{"compound": "Sn", "space_group": "Pbam", "method": "PET-OMAD-S (machine-learned potential)", "volume [Å³/atom]": 36.3, "measured": "Sn (I41/amd): volume 27.05 Å³/atom (diffraction)"}
{"compound": "tetragonal AuCu2In", "space_group": "No. 123", "method": "DFT (PBEsol)", "near-Fermi-level density of states (DOS, window half-width ≈ 0.2 eV) [states/eV per atom]": 0.271, "mean Fermi speed [10⁵ m/s]": 11.34, "Voigt–Reuss–Hill shear modulus [GPa]": 35.78, "E_VRH [GPa]": 98.82, "C11 [GPa]": 190.1, "C12 [GPa]": 98.20}